Calculated properties

rutile GeO2 (P42/mnm) by derived from r2SCAN and from AFQMC on cohesion (with the RPA's size correction) → E_coh/V (AFQMC) 0.545 eV/Å³
Cs₄Pb₄Sn₅ (#107) by DFT (PBE) → volume per atom 48.4 Å3/atom
NaBiO₂ (#6) by r2SCAN+rVV10 → calculated energy gap 0.38 eV
W₂HI₂Br₃ (#8) by r2SCAN+U+rVV10 → magnetic moment 0.00 μB/atom
NbNi₇Te₃ (#63) by r2SCAN+rVV10 → volume per atom 16.6 Å3/atom
Cs₂CuMnF₆ (#139) by r2SCAN+rVV10 → density 5.23 g/cm^3, ΔE vs. competing phases 32 meV atom⁻¹, atomisation energy per atom 4.17 eV per atom
Na₂(ClO₄)F (#46) by DFT (r2SCAN) → formation energy per atom -1.18 eV per atom
cesium germanium triiodide (#160) by hybrid DFT (HSE06) → calculated energy gap 1.03 eV; vs expt.: band gap = 1.6 eV
CsCd₃AuTe₄ (#21) by hybrid DFT (HSE06) → calculated min. direct gap 2.29 eV
EuPd₂Ga (#63) by DFT (r2SCAN) → density 9.24 g/cm^3, ΔE vs. competing phases 67 meV atom⁻¹, atomisation energy per atom 4.05 eV per atom, electronic DOS g(E_F) 0.64 per eV per atom
CaMnO2 (Fd-3m) by DFT (r2SCAN) → magnetic moment 0.00 μB/atom
Ni₂ScSbO₆ (#146) by DFT (HSE06) → HSE06 starting-point band gap for G0W0 4.45 eV